crystal	symmetry	case	method	remark	result	experiment
Ru2Ag	P-6m2	-	rSCAN	-	magnetic moment 0.19 μB/atom	-
BiZn4CsAs2	P4/mmm, No. 123	1.5 GPa	r²SCAN	-	change in volume -4.034 %	-
SnPb4Te5	R-3m, No. 166	-2% (0001) biaxial strain	HSEsol	-	calculated band gap 0.55 eV	Pb0.8Sn0.2Te (alloy, Fm-3m): band gap 0.21 eV (300 K, p-type, electrolyte contact, near-surface region, capacitance-voltage extrapolation)
orthorhombic ScLaO3	Pnma, No. 62	uniaxial [010] strain of +2.4%, laterally clamped	r²SCAN	-	static dielectric constant 33.3	unstrained ScLaO3 (Pnma): static permittivity 30 (298 K)
InRu2Nb	I4/mmm, No. 139	-	optB88-vdW	-	density of states within about 0.4 eV of the Fermi level 0.266 states/eV per atom	-
NbBiCa2O6	R-3, No. 148	-	r²SCAN	without LO-TO splitting	highest zone-center phonon 734 cm-1	-
ZrHfO4	Pmmn, No. 59	-	PBEsol	-	lattice constant a 3.576 Å; lattice constant b 3.576 Å; lattice constant c 10.34 Å; density 8.381 g/cm³; mean distance to the nearest neighbour 2.067 Å; shortest distance from Hf to its first shell of neighbours 2.064 Å	-
cubic inverse perovskite Ca3GeO	-	-	HSE06	-	volume 21.1 Å³/atom	volume 21.14 Å³/atom (diffraction)